Simulation summary

| Formula | Space group | Method | Result | expt. |
|---|---|---|---|---|
| MgAgAs-type LuNiSb | - | r²SCAN | crystal density 9.789 g/cm³; mean nearest-neighbor separation 2.695 Å; lattice parameter a 6.224 Å; average bond length from Lu to its 4 closest atoms 2.695 Å | a = 6.226 Å (295 K, powder X-ray diffraction) |
| disilver sulfide | C2/m, No. 12 | rVV10 | crystal density 6.762 g/cm³; mean nearest-neighbor separation 2.584 Å; average bond length from Ag to its 6 closest atoms 2.797 Å | Ag2S (P21/c): density = 7 g/cm³ |